First-principles data

SevenNet-0 (machine-learned potential) gives BaCa₂ScTi₂O₉ in P3̄m1 an average volume per atom of 12.9 Å³/atom.
DFT (r2SCAN) gives TaMoRuCo₂Rh₃ in Pm an average volume per atom of 13.4 Å³/atom.
PET-OMAD-S+D3(BJ) (machine-learned potential) predicts that HfNH in F4̄3m has an average volume per atom of 9.7 Å³/atom.
DFT (r2SCAN) gives intermetallic Zr₆MnBi₂ in P6̄2m (remark: doubtful) an average volume per atom of 22.7 Å³/atom.
DFT (PBEsol) gives InBi₃S₂SeTe₃ in Imm2 an average volume per atom of 27.9 Å³/atom.
hybrid DFT (HSE06) predicts that CdZn₂SSe₂ in C222 has an average volume per atom of 21.4 Å³/atom.
DFT (PBEsol) gives intermetallic IrAl₃ in P6₃/mmc an average volume per atom of 15.3 Å³/atom.
MACE-MPA-0 (machine-learned potential) predicts that intermetallic ScCuAlSn in Pmmm has an average volume per atom of 18.0 Å³/atom.
DFT (PBEsol) predicts that the indium gallium aluminum phosphide InGaAlP₃ in Pmm2 has an average volume per atom of 21.9 Å³/atom.
Experimentally, RbHoS2 (R-3m) has a volume of 26.87 Å³/atom (293 K, diffraction). SevenNet-l3i5 (machine-learned potential) gives the rubidium holmium sulfide RbHoS₂ in R3̄m (remark: not the ground state) an average volume per atom of 27.4 Å³/atom.
DFT (r2SCAN) predicts that BaGeAs in P6̄m2 has an average volume per atom of 29.2 Å³/atom.
MACE-MPA-0 (machine-learned potential) gives NiMn6Pd in Pmm2 an average volume per atom of 11.9 Å³/atom.
DFT (PBEsol) gives intermetallic Co₅Rh₂Ni in Cm an average volume per atom of 11.4 Å³/atom.
PET-OMat-S (machine-learned potential) predicts that Fe2CoNi2 in R-3m has an average volume per atom of 11.1 Å³/atom.
DFT (r2SCAN) predicts that the calcium magnesium selenide CaMg₅Se₆ in C2/m has an average volume per atom of 21.4 Å³/atom.
WC gives wurtzite-derived Zn₂SbN₃ an average volume per atom of 13.0 Å³/atom.
DFT (r2SCAN) gives LaSb₂O₄Br in P4/mmm an average volume per atom of 17.3 Å³/atom.
DFT (r2SCAN) gives the niobium cobalt carbide Nb₃CoC₄ in Pm3̄m an average volume per atom of 10.8 Å³/atom.
PET-MAD-S 1.6 (machine-learned potential) predicts that ordered Cd₀.₂₅Hg₀.₇₅S in P4̄3m has an average volume per atom of 26.0 Å³/atom.
hybrid DFT (HSE06) gives intermetallic PtNiCu₂ in P4mm (remark: doubtful) an average volume per atom of 12.8 Å³/atom.
DFT (r2SCAN) predicts that Sn₂CGe in Pmc2₁ has an average volume per atom of 21.7 Å³/atom.
hybrid DFT (HSE06) predicts that Al₃B₂P₄As in Cm has an average volume per atom of 16.9 Å³/atom.
MACE-MPA-0 (machine-learned potential) predicts that FeSbSe in P2₁/c has an average volume per atom of 18.0 Å³/atom.
DFT (PBEsol) gives Pb2CdSnTe4 in P4/mmm an average volume per atom of 31.3 Å³/atom.